DFT results

| formula | symmetry | experiment | theory | remark | result |
|---|---|---|---|---|---|
| cubic In4Sb3As | P-43m | - | DFT-PBEsol | doubtful | empirically estimated Vickers hardness 2.007 GPa; aggregate compressional wave velocity VP 3.337 km s⁻¹; S-wave velocity of the polycrystalline material 1.534 km s⁻¹; ΘD (elastic) 160.3 K |
| monoclinic B4PN3 | Cm | - | GFN1-xTB (tight binding) | - | empirically estimated Vickers hardness 35.35 GPa; aggregate compressional wave velocity VP 13.58 km s⁻¹; S-wave velocity of the polycrystalline material 8.489 km s⁻¹; ΘD (elastic) 1427 K |
| cubic Si4Sn3Ge | P-43m | - | DFT-PBE | - | empirically estimated Vickers hardness 6.026 GPa; aggregate compressional wave velocity VP 5.125 km s⁻¹; S-wave velocity of the polycrystalline material 3.061 km s⁻¹; ΘD (elastic) 338.9 K |
| monoclinic GaAlIn4N6 | Cm | - | DFT-PBE | - | empirically estimated Vickers hardness 10.13 GPa; aggregate compressional wave velocity VP 6.063 km s⁻¹; S-wave velocity of the polycrystalline material 3.288 km s⁻¹; ΘD (elastic) 450.2 K |
| In3Al3Sb2PAs3 | P31m | - | DFT-PBE | - | empirically estimated Vickers hardness 4.311 GPa; aggregate compressional wave velocity VP 4.472 km s⁻¹; S-wave velocity of the polycrystalline material 2.498 km s⁻¹; ΘD (elastic) 272.8 K |
| Si3Ge5 | P-43m | - | PET-OMat-S (machine-learned potential) | - | empirically estimated Vickers hardness 7.647 GPa; aggregate compressional wave velocity VP 5.732 km s⁻¹; S-wave velocity of the polycrystalline material 3.494 km s⁻¹; ΘD (elastic) 407.7 K |
| cubic Al4AsP3 | P-43m | - | PBE+D3(BJ) | - | empirically estimated Vickers hardness 7.054 GPa; aggregate compressional wave velocity VP 7.304 km s⁻¹; S-wave velocity of the polycrystalline material 4.129 km s⁻¹; ΘD (elastic) 496.4 K |
| monoclinic In3Al3SbAs4P | Cm | - | DFT-PBEsol | - | empirically estimated Vickers hardness 4.717 GPa; aggregate compressional wave velocity VP 4.705 km s⁻¹; S-wave velocity of the polycrystalline material 2.578 km s⁻¹; ΘD (elastic) 289.4 K |
| rhombohedral SiGe5N8 | R-3m | - | DFT-PBEsol | - | empirically estimated Vickers hardness 27.09 GPa; aggregate compressional wave velocity VP 8.846 km s⁻¹; S-wave velocity of the polycrystalline material 5.388 km s⁻¹; ΘD (elastic) 831.9 K |
| Ge3N4 | I-43d | Ge3N4 (Fd-3m): Vickers hardness = 28 GPa (load 1 N) | DFT-PBEsol | - | empirically estimated Vickers hardness 15.09 GPa; aggregate compressional wave velocity VP 7.476 km s⁻¹; S-wave velocity of the polycrystalline material 4.167 km s⁻¹; ΘD (elastic) 615.8 K |
| cubic In3AlN4 | P-43m | - | GFN1-xTB (tight binding) | - | empirically estimated Vickers hardness 5.138 GPa; aggregate compressional wave velocity VP 4.757 km s⁻¹; S-wave velocity of the polycrystalline material 2.475 km s⁻¹; ΘD (elastic) 327.4 K |
| orthorhombic SnCSi22 | Amm2 | - | GFN1-xTB (tight binding) | - | empirically estimated Vickers hardness 7.200 GPa; aggregate compressional wave velocity VP 7.873 km s⁻¹; S-wave velocity of the polycrystalline material 4.410 km s⁻¹; ΘD (elastic) 528.6 K |
| orthorhombic GaAl2InSb4 | Pmm2 | - | DFT-PBE | - | empirically estimated Vickers hardness 3.958 GPa; aggregate compressional wave velocity VP 4.094 km s⁻¹; S-wave velocity of the polycrystalline material 2.345 km s⁻¹; ΘD (elastic) 245.3 K |
| trigonal GaIn5P6 | P31m | - | DFT-PBE | - | empirically estimated Vickers hardness 5.028 GPa; aggregate compressional wave velocity VP 4.847 km s⁻¹; S-wave velocity of the polycrystalline material 2.715 km s⁻¹; ΘD (elastic) 306.0 K |
| monoclinic InAl5SbAs4P | Cm | - | DFT-PBEsol | - | empirically estimated Vickers hardness 5.283 GPa; aggregate compressional wave velocity VP 5.325 km s⁻¹; S-wave velocity of the polycrystalline material 2.947 km s⁻¹; ΘD (elastic) 338.3 K |
| B3P2N | Cmc21 | - | DFT-PBEsol | - | empirically estimated Vickers hardness 29.91 GPa; aggregate compressional wave velocity VP 12.26 km s⁻¹; S-wave velocity of the polycrystalline material 7.894 km s⁻¹; ΘD (elastic) 1221 K |
| SnGeSi10 | Cm | - | DFT-PBE | - | empirically estimated Vickers hardness 8.490 GPa; aggregate compressional wave velocity VP 7.179 km s⁻¹; S-wave velocity of the polycrystalline material 4.326 km s⁻¹; ΘD (elastic) 510.2 K |
| cubic SnSi3C4 | P-43m | - | DFT-PBE | - | empirically estimated Vickers hardness 22.03 GPa; aggregate compressional wave velocity VP 9.300 km s⁻¹; S-wave velocity of the polycrystalline material 5.752 km s⁻¹; ΘD (elastic) 829.1 K |
| cubic Si5C3 | P-43m | - | DFT-PBEsol | - | empirically estimated Vickers hardness 17.26 GPa; aggregate compressional wave velocity VP 10.40 km s⁻¹; S-wave velocity of the polycrystalline material 6.242 km s⁻¹; ΘD (elastic) 886.2 K |
| cubic In4SbP3 | P-43m | - | GFN1-xTB (tight binding) | - | empirically estimated Vickers hardness 2.294 GPa; aggregate compressional wave velocity VP 4.082 km s⁻¹; S-wave velocity of the polycrystalline material 1.751 km s⁻¹; ΘD (elastic) 193.5 K |
| cubic GaB3Sb4 | P-43m | - | DFT-PBEsol | doubtful: the k-mesh, or the interpolation on it, may be too coarse | empirically estimated Vickers hardness 7.767 GPa; aggregate compressional wave velocity VP 5.085 km s⁻¹; S-wave velocity of the polycrystalline material 2.925 km s⁻¹; ΘD (elastic) 354.3 K |
| cubic Ge5C3 | P-43m | - | DFT-PBE | doubtful | empirically estimated Vickers hardness 13.59 GPa; aggregate compressional wave velocity VP 6.620 km s⁻¹; S-wave velocity of the polycrystalline material 4.018 km s⁻¹; ΘD (elastic) 537.6 K |
| tetragonal GaAl2BAs4 | P-42m | - | DFT-PBE | - | empirically estimated Vickers hardness 7.338 GPa; aggregate compressional wave velocity VP 5.743 km s⁻¹; S-wave velocity of the polycrystalline material 3.391 km s⁻¹; ΘD (elastic) 403.4 K |
| monoclinic Ga6P3SbAs2 | C2 | - | DFT-PBE | - | empirically estimated Vickers hardness 6.451 GPa; aggregate compressional wave velocity VP 5.096 km s⁻¹; S-wave velocity of the polycrystalline material 3.022 km s⁻¹; ΘD (elastic) 349.6 K |
| triclinic GaIn5As2P4 | P1 | - | DFT-PBEsol | - | empirically estimated Vickers hardness 4.930 GPa; aggregate compressional wave velocity VP 4.652 km s⁻¹; S-wave velocity of the polycrystalline material 2.550 km s⁻¹; ΘD (elastic) 288.4 K |
| In2PAs | P213 | - | PET-OMat-S (machine-learned potential) | - | empirically estimated Vickers hardness 3.852 GPa |
| trigonal Al3Ga3As3Sb2P | P31m | - | DFT-PBEsol | - | empirically estimated Vickers hardness 5.640 GPa; aggregate compressional wave velocity VP 5.072 km s⁻¹; S-wave velocity of the polycrystalline material 2.873 km s⁻¹; ΘD (elastic) 329.1 K |
| Al3GaPAs2Sb | Cm | - | DFT-PBE | - | empirically estimated Vickers hardness 5.736 GPa; aggregate compressional wave velocity VP 5.438 km s⁻¹; S-wave velocity of the polycrystalline material 3.139 km s⁻¹; ΘD (elastic) 357.7 K |
| monoclinic Al2In2As2SbP | Pm | - | DFT (LDA) | - | empirically estimated Vickers hardness 5.103 GPa; aggregate compressional wave velocity VP 4.802 km s⁻¹; S-wave velocity of the polycrystalline material 2.665 km s⁻¹; ΘD (elastic) 300.0 K |
| Al3In2GaN6 | P1 | - | DFT-PBE | - | empirically estimated Vickers hardness 13.86 GPa; aggregate compressional wave velocity VP 7.436 km s⁻¹; S-wave velocity of the polycrystalline material 4.204 km s⁻¹; ΘD (elastic) 601.9 K |
| cubic Ga3BP4 | P-43m | - | DFT-PBEsol | - | empirically estimated Vickers hardness 9.776 GPa; aggregate compressional wave velocity VP 6.781 km s⁻¹; S-wave velocity of the polycrystalline material 4.003 km s⁻¹; ΘD (elastic) 507.0 K |
| SnGe2Si9 | Cm | - | DFT-PBEsol | - | empirically estimated Vickers hardness 8.306 GPa; aggregate compressional wave velocity VP 6.854 km s⁻¹; S-wave velocity of the polycrystalline material 4.064 km s⁻¹; ΘD (elastic) 482.1 K |